Q: What does SG4 give for SrIr$_3$B$_2$ in No. 191?
A: The calculated energy gap is 0.00 eV.

Q: What does PBEsol give for CaMg$_2$Bi$_2$ in No. 164 (at 0.5 GPa)?
A: The calculated energy gap is 0.55 eV.

Measurements on LuVO4 (I41/amd) at ambient pressure find a band gap of 3.87 eV (luminescence excitation spectra).
Task: estimate the HSE06 result for scheelite LuVO$_4$ (at 20 GPa).
Answer: calculated energy gap 4.40 eV

Q: What does MS-PBEl give for ZrPdGe in No. 189?
A: The calculated energy gap is 0.00 eV.

Task: estimate the PBEsol result for Ga$_2$Al$_2$B$_3$P$_7$ in No. 119.
Answer: calculated energy gap 0.59 eV

Q: What does BLYP give for Mo$_2$RhCo in No. 47 (+2.4% uniaxial strain along [001])?
A: The calculated energy gap is 0.00 eV.

Task: estimate the DD-RSH-CAM result for Al$_2$PSb in No. 26 (at 2 GPa).
Answer: calculated energy gap 1.38 eV

Q: What does HSE06 give for CsOsF$_6$ in No. 166 (+2.4% shear strain between [1-100] and [11-20])?
A: The calculated energy gap is 3.70 eV.